{"compound": "Ga2Al3P2As3", "space_group": "Imm2", "system": "-3% biaxial strain in the (100) plane", "method": "r²SCAN", "calculated lowest direct bandgap [eV]": 1.562}
{"compound": "chalcopyrite magnesium silicon nitride", "system": "at 5 GPa", "method": "HSE06@PBE", "calculated lowest direct bandgap [eV]": 4.977, "lab value": "MgSiN2 (Pna21): smallest direct gap 6.35 eV (film, optical transmittance)"}
{"compound": "Sr2HfSnO6", "space_group": "Fm-3m", "system": "at 3 GPa", "method": "GGA-PBEsol", "calculated lowest direct bandgap [eV]": 3.986}
{"compound": "In5AlP5As", "space_group": "P3m1", "method": "HSE03", "calculated lowest direct bandgap [eV]": 1.153}
{"compound": "Sc2InN3", "space_group": "I4/mmm", "system": "-1% biaxial strain in the (001) plane", "method": "mBJ", "calculated lowest direct bandgap [eV]": 1.550}
{"compound": "AgAsO2", "space_group": "C2/m", "method": "HSE06@PBE", "calculated lowest direct bandgap [eV]": 3.323}
{"compound": "M'-type yttrium tantalate", "method": "PBE0", "calculated lowest direct bandgap [eV]": 6.788, "lab value": "YTaO4 (C2/c): band gap 5.0 eV (transmittance)"}
{"compound": "Sc2InGaS6", "space_group": "P-6m2", "method": "HSE", "calculated lowest direct bandgap [eV]": 1.121}